## paraelectric LiNbO3, under 8 GPa pressure
HSE06@PBE results
theoretical E_g (direct): 4.713 eV
measured: LiNbO3 (R3c) at ambient pressure: smallest direct gap 4.3 eV (single crystal, 298 K, direct transition)

## cubic perovskite BaMoO3 [#221], under 5 GPa pressure
PW91+U results
V/N: 13 Å³/atom

## Ge2SbAlTe5 [P3m1], P3m1 order with 10% unlike pairs
LDA results
remark: doubtful: it includes the strain energy of another functional's geometry
energy per atom referenced to the P3m1-ordered phase with 20% unlike pairs: 21.31 meV per atom

## Al2Cu [#139], -2% uniaxial strain parallel to [100]
GGA-PBE results
DOS within ~0.2 eV of E_F: 0.362 states/eV per atom
uniaxial stress (tension positive): -2.981 GPa

## HfSiO4 [Cmmm], on the lattice of TiSiO4
GGA-PBEsol results
remark: without LO-TO splitting
highest-frequency Γ mode without LO–TO splitting: 982 cm-1
measured: unstrained HfSiO4 (I41/amd): highest zone-centre phonon 1018 cm⁻¹ (Raman spectroscopy)

## SnSi3Ge4 [Pmm2], +2% biaxial strain in the (001) plane, other dimensions held
GFN1-xTB (tight binding) results
remark: without LO-TO splitting
highest-frequency Γ mode without LO–TO splitting: 316 cm-1

## AuHf2 [#139], keeping the Hf2Cu lattice
r²SCAN results
DOS within ~0.2 eV of E_F: 0.309 states/eV per atom
mean Fermi velocity ⟨v_F⟩: 5.495 10⁵ m/s

## Ge4SSeTe2, sheet, +3% biaxial strain in its plane
GLLB-SC results
orientationally averaged effective hole mass (harmonic average): 0.327 m_0